[r2SCAN+U] O8W3Zn2 (space group R-3m, No. 166): four-phonon contribution to the total scattering rate of heat-carrying phonons at room temperature (BTE, r2SCAN+U) = 4.2 %
[perturbation theory (r2SCAN)] AlAu3CuGa3Te8 (space group P-4, No. 81), temperature: 600, bands: hse06, carriers: holes, doping: 19: ε_inf specified in the AMSET settings = 13.2
[DFT-r2SCAN] β-GaLiO2: CBM effective mass = 0.42 m_e
[r2SCAN with the coupling to phonons] H4LiPd3 (space group Pbam, No. 55): γ (r2SCAN) = 5.12 mJ/(mol K²)
[DFT-r2SCAN] In7GaSe8 (space group P63mc), (10-10) surface: E_surf = 0.70 J/m²
[r2SCAN+D4] C16H20B2N2 (space group P21/c): modulus of elasticity in shear = 6 GPa, modulus of elasticity in tension = 15 GPa
[DFT-r2SCAN] Cu3Fe3Zn2 (space group P4/mmm, No. 123): maximum local magnetic moment = 3.01 Bohr magnetons, saturation magnetic polarisation Js = 1.01 T, Fermi-level spin polarization magnitude = 38 %, energy gain of the FM state over the most stable alternative spin configuration = 5 meV per magnetic atom
[DFT-r2SCAN] GaGe2Si4As (space group I-4): mean atomic volume = 21.4 Å³ per atom
[DFT-r2SCAN] LiCa5BiS2F10 (space group I4mm): crystallographic density Dx = 3.86 g/cc, formation energy ΔEcp relative to the most competing phases = 31 meV per atom, cohesive energy = 5.02 eV atom⁻¹
[DFT-r2SCAN] BaNd2MnSeS4 (space group I4/mcm): mean atomic volume = 24.5 Å³ per atom
[HSE06, of the electrons alone, at long wavelengths] BaFN3 (space group P63/mmc, No. 194): n_max − n_min = 0.317, real part of the refractive index = 1.565
[DFT-r2SCAN] ordered Mg0.5Zn0.5Br2 (space group I41cd, No. 110): mean atomic volume = 32.6 Å³ per atom
[r2SCAN+rVV10] ordered SnTe0.8Se0.2 (space group I4/m, No. 87): modulus of elasticity in shear = 31 GPa, modulus of elasticity in tension = 77 GPa
[r2SCAN+rVV10] Y3BiTe2 (space group Immm): mean atomic volume = 29.7 Å³ per atom
[PBE0] Lu2O3 (space group Immm, No. 71): mean atomic volume = 16.0 Å³ per atom; vs experimental value: Lu2O3 (I213): volume 13.94 Å³/atom (diffraction)
[r2SCAN+rVV10] AsCdMgPZn (space group P3m1, No. 156): crystallographic density Dx = 4.98 g/cc, formation energy ΔEcp relative to the most competing phases = 50 meV per atom, cohesive energy = 2.66 eV atom⁻¹